First-principles data

Q: What does PET-OMat-S (machine-learned potential) give for CoFe2Ir6Zr3 in C2/m?
A: The V/N is 15.0 Å3/atom.

Q: What does SevenNet-l3i5 (machine-learned potential) give for LaPd2TiZn in I-4m2?
A: The V/N is 20.2 Å3/atom.

Q: What does PET-MAD-S 1.6 (machine-learned potential) give for Al2Pt3Sc in P4/mmm?
A: The V/N is 15.5 Å3/atom.

Task: estimate the HSE result for Ga5N4P in Imm2.
Answer: V/N 12.8 Å3/atom

Task: estimate the rev-vdW-DF2 result for AsCaN in P2_1/m.
Answer: V/N 18.6 Å3/atom

Task: estimate the DFT-LDA result for TiRuCoGa in F-43m (at 4 GPa).
Answer: V/N 12.3 Å3/atom

Q: What does PET-OMat-S (machine-learned potential) give for L12 Ni3Pt in Pm-3m (+1% biaxial strain parallel to (001))?
A: The V/N is 12.2 Å3/atom.

Q: What does GGA-PBEsol give for Ti2WIn in P4/mmm?
A: The V/N is 17.0 Å3/atom.

Task: estimate the r²SCAN result for AlNY3 in Pm-3m (+1.6% biaxial strain parallel to (111)).
Answer: V/N 22.2 Å3/atom

Q: What does rSCAN give for AlLiS2 in I-42d?
A: The V/N is 19.8 Å3/atom.

Task: estimate the r2SCAN+D4 result for AsP in P-3m1 (at 6 GPa).
Answer: V/N 19.1 Å3/atom

Experiment gives P (Cmce) a volume of 19.03 Å³/atom (293 K, diffraction).
Task: estimate the r2SCAN+D4 result for P in Amm2.
Answer: V/N 21.4 Å3/atom

Q: What does OFR2 give for CaGeNi in P4/nmm?
A: The V/N is 18.7 Å3/atom.

Task: estimate the mBEEF result for AcHNaP in P4/nmm.
Answer: V/N 20.8 Å3/atom

Q: What does r2SCAN+D3(BJ) give for InLiSSe in I2_12_12_1 (+3% axial strain in the [100] direction)?
A: The V/N is 24.2 Å3/atom.

Task: estimate the PET-OMAD-S (machine-learned potential) result for In2NV6 in Fm-3m.
Answer: V/N 13.4 Å3/atom

Q: What does SevenNet-0 (machine-learned potential) give for Hf2TiVN in P4/mmm?
A: The V/N is 16.8 Å3/atom.

Task: estimate the vdW-DF3-opt2 result for BaCaNi in P21/m.
Answer: V/N 33.2 Å3/atom

Q: What does r²SCAN give for Ag2CsF6Rh in R-3?
A: The V/N is 17.7 Å3/atom.

Task: estimate the GGA-PBEsol result for AgInO8Se2 in C2/m.
Answer: V/N 14.7 Å3/atom

Q: What does BEEF-vdW give for Ag2CdSiS2Se2 in Fmm2?
A: The V/N is 25.3 Å3/atom.

Q: What does r2SCAN+D3(BJ) give for GaAlTe2Se in Cmc21?
A: The V/N is 26.9 Å3/atom.

Task: estimate the PET-OMat-S (machine-learned potential) result for Pb5SrTe6 in C2/m.
Answer: V/N 36.0 Å3/atom

Task: estimate the r²SCAN result for Ba4Se3Te in Pmmm.
Answer: V/N 38.6 Å3/atom

Task: estimate the r²SCAN result for ordered InP0.75Sb0.25 in I-42m.
Answer: V/N 27.9 Å3/atom

Task: estimate the r²SCAN result for ordered GaP0.6As0.4 in Imm2.
Answer: V/N 21.2 Å3/atom

Q: What does HSE give for Ni3RuY4 in P4/mmm?
A: The V/N is 19.2 Å3/atom.

Task: estimate the GGA-PBEsol result for Ag2ZnSnS4 in I-42m.
Answer: V/N 22.2 Å3/atom

Task: estimate the GGA-PBEsol result for CdGa4P4Se in R3m (+0.5% axial strain in the [0001] direction).
Answer: V/N 21.5 Å3/atom

Task: estimate the r²SCAN result for Be4IrTl in F-43m.
Answer: V/N 11.1 Å3/atom

Q: What does DFT-LDA give for ordered In0.8Al0.2As in I-4m2?
A: The V/N is 26.4 Å3/atom.

Task: estimate the r²SCAN result for Mg2CaBN3 in P63/mmc (-1.5% biaxial strain in the (0001) plane).
Answer: V/N 14.0 Å3/atom